Simulation summary

Task: estimate the r²SCAN result for trigonal Mg₂S₃SeZn₂ in P3m1, no. 156.
Answer: lowest q = 0 optical phonon frequency ν_opt (minus sign if imaginary) 43.66 cm^-1, direction-averaged optical dielectric constant 4.735, mean long-wavelength refractive index 2.176 and birefringence (ne − no) -0.034

Q: What does HSE06 give for cubic Li-Rh-Ni-In compound LiRhNiIn in F4̄3m, no. 216?
A: The C44 is 64.64 GPa, the Poisson's ratio from the Hill-averaged bulk and shear moduli is 0.331, the longitudinal wave velocity of the polycrystalline aggregate is 4.747 km s⁻¹, the vt (polycrystal) is 2.386 km s⁻¹ and the ΘD (elastic) is 330.9 K.

Task: estimate the PBEsol result for rhombohedral CLuSSc in R3m, no. 160.
Answer: in-plane ρλ product 77.13 10⁻¹⁶ Ω m², (ρλ)_c 99.74 10⁻¹⁶ Ω m², Poisson's ratio from the Hill-averaged bulk and shear moduli 0.201, longitudinal wave velocity of the polycrystalline aggregate 5.978 km s⁻¹, vt (polycrystal) 3.659 km s⁻¹ and ΘD (elastic) 479.8 K

Task: estimate the LDA result for KNaTeBr6 in P312 (+0.5% uniaxial strain along [11-20]).
Answer: E(ε) − E(0) 0.014 meV per atom and axial stress under uniaxial loading (tensile positive) 0.026 GPa

Q: What does BLYP give for tetragonal magnesium yttrium scandium nitride (MgY₂ScN) in P4/mmm, no. 123?
A: The electronic density of states near the Fermi level (within about 0.2 eV) is 0.737 states/eV per atom.

Task: estimate the mBEEF result for TiPd5P in P4/mmm.
Answer: volume 14.7 Å^3/atom

Task: estimate the PBEsol result for Sr4SbAs in Cmcm (remark: without LO-TO splitting).
Answer: ω_max(Γ) 160 cm^-1

Task: estimate the HSE06 result for hexagonal aluminum boride (AlB₂) in P6/mmm, no. 191.
Answer: lowest q = 0 optical phonon frequency ν_opt (minus sign if imaginary) 301.9 cm^-1

Q: What does PET-OMat-S (machine-learned potential) give for rhombohedral magnesium cadmium mercury sulfide (MgCdHg₃S₅) in R3m, no. 160?
A: The VRH shear modulus G is 17.32 GPa, the Hill Young's modulus EH is 46.72 GPa, the C11 is 81.10 GPa, the C12 is 39.81 GPa, the C13 is 34.24 GPa and the C33 is 83.32 GPa.

Task: estimate the HSEsol result for cubic Mn-Pt-Ga compound MnPt₂Ga in Fm3̄m, no. 225.
Answer: volume 14.6 Å^3/atom

Q: What does SOGGA give for orthorhombic Ge₂SiSn in Fmm2, no. 42 (+4.5% biaxial strain in the (010) plane)?
A: The electronic density of states near the Fermi level (within about 0.2 eV) is 0.111 states/eV per atom, the E(ε) − E(0) is 28.74 meV per atom and the ⟨σ∥⟩ (tension positive) is 3.766 GPa.

Task: estimate the r2SCAN+D3(BJ)-ATM result for BaCaO2 in P63/mmc.
Answer: directional harmonic mean hole mass ⟨1/mh*⟩⁻¹ 0.881 m₀

Task: estimate the PBEsol result for tetragonal cesium aluminum hydride (Cs₂AlH₅) in P4/mmm, no. 123.
Answer: volume 18.9 Å^3/atom

Task: estimate the vdW-DF2 result for tetragonal Sc-In-Al compound ScIn₂Al in P4/mmm, no. 123.
Answer: bulk modulus B0 46 GPa

Task: estimate the r²SCAN result for tetragonal W-Ru-Pt compound W₂RuPt in P4/mmm, no. 123.
Answer: unit-cell parameter a 3.903 Å, c 3.938 Å, density ρ 18.38 g/cm³ and mean NN distance 2.760 Å

Task: estimate the r2SCAN+SOC result for hexagonal tungsten phosphide (W₂P₃) in P6̄m2, no. 187.
Answer: formation energy from the elements -0.38 eV/atom

Q: What does DD-RSH-CAM+SOC give for monoclinic BrI₂Lu in P2₁/m, no. 11 (on the lattice of LaBrI2)?
A: The theoretical energy gap is 3.38 eV.

Task: estimate the HSEsol result for orthorhombic Rh-Pt compound RhPt₃ in Pmmm, no. 47.
Answer: theoretical energy gap 0.00 eV

Task: estimate the SevenNet-0 (machine-learned potential) result for orthorhombic nickel zinc germanide (NiZnGe) in Pmmm, no. 47.
Answer: volume 15.2 Å^3/atom

Q: What does PBEsol give for rhombohedral Ba-Cu-Zn compound BaCuZn₂ in R3m, no. 160?
A: The volume is 22.7 Å^3/atom.

Q: What does HSE06 give for orthorhombic Au₂K₂SSe₃ in Amm2, no. 38?
A: The theoretical energy gap is 1.80 eV.

Q: What does MACE-MPA-0 (machine-learned potential) give for orthorhombic Al₂InIr₃Ru₃Zr₃ in Imm2, no. 44?
A: The volume is 16.2 Å^3/atom.

Q: What does PET-OMAD-S (machine-learned potential) give for AuIn in P-1?
A: The volume is 20.9 Å^3/atom.

Task: estimate the evGW0@r2SCAN result for cubic potassium cadmium zinc fluoride (K₂CdZnF₆) in Fm3̄m, no. 225.
Answer: theoretical minimum direct band gap 7.539 eV

Q: What does r²SCAN give for monoclinic Al₂Au₂S₃Se in C2, no. 5?
A: The lowest q = 0 optical phonon frequency ν_opt (minus sign if imaginary) is 37.73 cm^-1.

Task: estimate the r²SCAN result for tetragonal iron arsenide (FeAs₂) in I4/mcm, no. 140.
Answer: electronic density of states near the Fermi level (within about 0.2 eV) 0.622 states/eV per atom

Q: What does PET-OMAD-S (machine-learned potential) give for Mg2STe in P3m1 (+1.5% biaxial strain in the (0001) plane)?
A: The E(ε) − E(0) is 2.436 meV per atom and the ⟨σ∥⟩ (tension positive) is 0.937 GPa.

Q: What does r²SCAN give for rhombohedral beryllium magnesium zinc telluride (BeMg₂Zn₂Te₅) in R3m, no. 160 (-1.2% uniaxial strain along [1-100])?
A: The theoretical energy gap is 2.15 eV.

Q: What does HSE06 give for rhombohedral yttrium scandium aluminum nitride (YSc₂AlN₄) in R3̄m, no. 166 (-1.6% biaxial strain in the (10-10) plane)?
A: The theoretical minimum direct band gap is 2.258 eV, the E(ε) − E(0) is 8.269 meV per atom and the ⟨σ∥⟩ (tension positive) is -7.522 GPa.

Task: estimate the HSE06 result for orthorhombic hafnium tungsten vanadium nitride (HfWVN₃) in Imm2, no. 44 (remark: doubtful: a missing or small moment may come from starting with too little spin, or none).
Answer: formation energy from the elements -0.86 eV/atom

Task: estimate the HSE06 result for rhombohedral magnesium mercury zinc telluride (Mg₂HgZn₂Te₅) in R3m, no. 160 (at 2 GPa).
Answer: theoretical energy gap 1.57 eV

As measured, SnSe2 (P-3m1) has a volume of 25.74 Å³/atom (diffraction).
Task: estimate the rVV10 result for rhombohedral tin selenide (SnSe₂) in R3̄m, no. 166.
Answer: volume 27.5 Å^3/atom